First-principles data

tetragonal GeO2, -1.5% biaxial strain in the (110) plane / PBEsol / volume per atom: 9 Å3/atom [experiment: unstrained GeO2 (P42/mnm): volume = 9.22 Å³/atom (diffraction)]
Tl2Au2Se3S [Amm2, orthorhombic], +2.4% uniaxial strain along [010] / PBEsol / volume per atom: 26 Å3/atom
Pd5GeSi4 [P4/mmm, tetragonal] / PET-MAD-S 1.6 (machine-learned potential) / volume per atom: 14 Å3/atom
Rb5NaO2Te [P4/mmm, tetragonal] / HSE06 / volume per atom: 36 Å3/atom
Ti2PtAl5 [Cmmm, orthorhombic] / optB88-vdW / volume per atom: 15 Å3/atom
Mn2InC2 [Cmmm, orthorhombic] / PET-OMat-S (machine-learned potential) (remark: not the ground state) / volume per atom: 11 Å3/atom
Ru2NiAl2 [I4mm, tetragonal] / PET-OMat-S (machine-learned potential) / volume per atom: 13 Å3/atom
wurtzite MgSe / r²SCAN / volume per atom: 26 Å3/atom
HfSn3SSe7 [P3m1] / HSE06+D3(BJ) / volume per atom: 24 Å3/atom
LaAu2Si2 [I4/mmm, tetragonal] / PBEsol / volume per atom: 19 Å3/atom [experiment: volume = 19.15 Å³/atom (diffraction)]
Nb2WMoC4 [Cm, monoclinic] / PET-OMat-S (machine-learned potential) / volume per atom: 11 Å3/atom
LuBrI2 [P2_1/m, monoclinic] / vdW-DF2 / volume per atom: 40 Å3/atom
In4GaAs5 [R3m] / TM / volume per atom: 27 Å3/atom
CdZn3SeTe3 [Amm2, orthorhombic], -0.5% biaxial strain in the (010) plane / Stillinger-Weber (force field) / volume per atom: 28 Å3/atom
Au2ZnSiTe4 [I-42m, tetragonal] / HSE06 / volume per atom: 29 Å3/atom
MgCdZn2S4 [Cm, monoclinic], +0.8% biaxial strain in the (001) plane / r2SCAN+SOC / volume per atom: 22 Å3/atom
Sn6Si3Ge [R3m, rhombohedral], +1% uniaxial strain along [11-20] / PBEsol / volume per atom: 29 Å3/atom
MgHgTe2 [P-4m2] / WC / volume per atom: 34 Å3/atom
MgScTi [P4/nmm] / optB88-vdW / volume per atom: 21 Å3/atom
Re6AlGe [Pm-3] / r2SCAN+rVV10 / volume per atom: 14 Å3/atom
rutile VO2, -1% uniaxial strain along [110] / BEEF-vdW / volume per atom: 10 Å3/atom [experiment: unstrained VO2 (P42/mnm): volume = 9.77 Å³/atom (diffraction)]
MgCd4S2Se3 [R3m, rhombohedral] / r²SCAN / volume per atom: 27 Å3/atom
Sr3ZnO4 [I-42m, tetragonal] / PBEsol / volume per atom: 16 Å3/atom
BaTl2As2 [R-3m, rhombohedral] / PET-OMat-S (machine-learned potential) / volume per atom: 33 Å3/atom